Within PET-OMAD-S (machine-learned potential), Ti4MoN5 (R-3m) is found to have a shear modulus (Hill average) of 136.8 GPa, a Young's modulus (Hill average) of 353.6 GPa, an elastic constant C11 of 460.5 GPa, an elastic constant C12 of 160.4 GPa, an elastic constant C13 of 227.3 GPa and an elastic constant C33 of 400.6 GPa.
GeSe2 (I-42d) (+1.5% uniaxial strain along [001]) was studied in DFT-PBE, where its lowest optical phonon at the zone centre (negative if imaginary) equals 46.77 cm⁻¹.
CdZn4S3Se2 (R3m) was studied in r²SCAN+rVV10, where its volume equals 22 Å³/atom.
Within DFT-PBEsol, matlockite (PbFCl) (P4/nmm) (-3% strain applied along the [001] axis) is found to have a calculated smallest direct gap of 3.375 eV. Measurements on unstrained PbFCl (P4/nmm) find a band gap of 5.2 eV (single crystal, reflection spectroscopy).
Sc2S2Se (I-4m2) was studied in HSEsol, where its calculated smallest direct gap equals 1.302 eV.
Within DFT (LDA), Hf3SnSe8 (C2/m) is found to have a density of 7.447 g/cm³, a mean distance to the nearest neighbour of 2.601 Å, a lattice constant a of 13.00 Å, a lattice constant b of 7.566 Å, a lattice constant c of 5.830 Å and a β of the conventional cell of 90.28 °.
NaLiSe2 (P63/mmc) was studied in HSE06@PBE, where its calculated band gap equals 1.1 eV.
BeY3PS4 (P-43m) was studied in GW (G0W0 from PBE), where its calculated smallest direct gap equals 2.665 eV.
ordered TiCl1.5I1.5 (Amm2) (-1% strain applied along the [100] axis) was studied in PBE+D3(BJ), where its net moment equals 0.0 μB/atom.
SrInAlO4 (R3m) was studied in MACE-MPA-0 (machine-learned potential), where its elastic constant C11 equals 153.4 GPa, its elastic constant C12 equals 97.11 GPa, its elastic constant C13 equals 102.0 GPa, its elastic constant C33 equals 245.3 GPa and its elastic constant C44 equals -61.70 GPa.
A 2D sheet of AlSe (uniaxial Δa/a_0 = -0.75%, with a the shortest lattice vector) was studied in PBEsol+D3(BJ), where its hole mass (harmonic mean over directions) equals 0.823 m_e, its energy relative to the unstrained cell equals 0.421 meV/atom and its uniaxial stress, positive in tension equals -0.353 N/m.
Within DFT-PBEsol, SnPF (P-6m2) is found to have a calculated band gap of 0.0 eV.
2H delafossite AgCoO2 was studied in DFT-PBEsol, where its lowest optical phonon at the zone centre (negative if imaginary) equals 43.83 cm⁻¹.
Within PBE0, MgCdZnO3 (P3m1) (+1.5% strain along [1-100], no Poisson relaxation) is found to have a calculated band gap of 3.1 eV.
Within DFT-PBEsol, ZrS2 (Pa-3) is found to have an energy relative to the P42/nmc structure of 74.47 meV/atom.
Within WC, ZrTi2MoSi8 (C222) (remark: doubtful: it includes the strain energy of another functional's geometry) is found to have an energy of formation of -0.6 eV/atom.